According to PET-OMat-S (machine-learned potential), A15 PtV3 (space group Pm-3n) (-2% equibiaxial strain in (001)) has a volume of 14 Å³/atom. Measurements on unstrained PtV3 (Pm-3n) find a volume of 13.95 Å³/atom (diffraction). According to DFT-PBEsol, Y4Sb3Te (space group Pmm2) has a volume of 29 Å³/atom. At the MACE-MPA-0 (machine-learned potential) level, Cu2SrO4 (space group I4_1/a) shows a volume of 13 Å³/atom. At the DFT-PBEsol level, ordered Ti5Zn4Al0.5Ga0.5 (space group I4/mmm) shows a volume of 15 Å³/atom. At the PET-OMat-S (machine-learned potential) level, Fe5B2Si (space group I4/mcm) (at 3 GPa) shows a volume of 10 Å³/atom. According to DFT-PBEsol, Sc2PtCu2 (space group I4/mmm) (-2.4% uniaxial strain along [110]) has a volume of 15 Å³/atom. At the PET-OMat-S (machine-learned potential) level, Si5Ge6C (space group P3m1) (-1.5% uniaxial strain along [0001]) shows a volume of 20 Å³/atom. At the DFT-HSE06 level, Al2Ga4AsSb5 (space group C2) (+0.5% equibiaxial strain in (001)) shows a volume of 28 Å³/atom. At the DFT-PBEsol level, CaSnN2 (space group P4/nmm) shows a volume of 16 Å³/atom. At the HSE06+D3 level, C12H10Cl2ZnN2O4 (space group P-1) (uniaxially strained by +1.5% along [100]) shows a volume of 11 Å³/atom. At the DFT-HSE06 level, ordered CsSrP0.5As0.5 (space group P4mm) (-2.25% equibiaxial strain in (001)) shows a volume of 39 Å³/atom. According to r2SCAN+rVV10, SnHgS (space group Cmcm) has a volume of 26 Å³/atom.